| Compound | Symmetry | Method | Remark | Result | experiment |
|---|---|---|---|---|---|
| alpha-lithium metaborate | - | PET-OMATPES (a learned potential that was trained on r²SCAN), at its own relaxed structure and not DFT's | - | volume 9.0 Å³/atom | volume = 9.26 Å³/atom (diffraction) |
| calomel (mercury(I) chloride) | - | optB88-vdW | without LO-TO splitting | highest zone-center phonon 254 cm-1 | highest zone-centre phonon = 275 cm⁻¹ (Raman scattering) |
| corundum-type titanium sesquioxide | R3̄c | rev-vdW-DF2 | - | theoretical band gap 0.00 eV | band gap = 0.1 eV |
| VCo₃ | P6₃/mmc | r²SCAN+rVV10 | - | volume 10.7 Å³/atom | VCo3 (P6/mmm): volume = 11.21 Å³/atom (diffraction) |
| rock-salt SrSe | Fm-3m | OFR2 | - | volume 29.9 Å³/atom | volume = 30.23 Å³/atom (diffraction) |
| antifluorite sodium sulphide | - | RPBE | - | bulk modulus 25 GPa | bulk modulus = 49.4 GPa (antifluorite, isothermal, literature value used as model input) |
| europium(II,III) sulfide | I4̄3d | BEEF-vdW | - | formation energy -1.92 eV/atom | - |
| ferrous iodide | P3̄m1 | PBE | - | lattice constant a 4.021 Å; lattice constant c 7.575 Å | a = 4.04, c = 6.74 Å (CdI2 type) |
| LaRh | Cmcm | r²SCAN+rVV10 | - | cohesive energy 5.77 eV per atom | - |
| pyrite-type ruthenium disulphide | - | r²SCAN+D4 | - | formation energy -0.75 eV/atom | formation enthalpy = -48.1 kcal/mol (298 K) |
| cerium hexaboride | Pm3̄m | vdW-DF3-opt2 | - | spin moment of Ce 0.68 μB | ordered moment = 0.7 μB (CaB6 type, for Ce, 1.3 K) |
| β-Ag₈SnSe₆ | - | HSEsol | it relaxed far from the starting structure | lattice constant a 7.922 Å; lattice constant b 7.764 Å; lattice constant c 10.926 Å | a = 7.917, b = 7.822, c = 11.045 Å (on the paper's own axes) |
| pyrite cobalt disulfide | - | optB86b-vdW | - | bulk modulus 118 GPa | bulk modulus = 118.3 GPa (cattierite, single crystal, linear P-V fit to 3.6 GPa, static compression) |
| CsCl-type nickel monoaluminide | - | PET-OMat (a learned potential that was trained on PBE), at its own relaxed structure and not DFT's | - | volume 12.0 Å³/atom | volume = 11.96 Å³/atom (diffraction) |
| Ca2Ge | Pnma | r²SCAN+D3 | - | theoretical least direct gap 0.56 eV | - |
| ZnB₁₂O₁₄(OH)₁₀ | P2₁/c | PBE0 | - | lattice constant a 11.628 Å; lattice constant b 8.612 Å; lattice constant c 8.703 Å; cell angle β 102.13 degrees | - |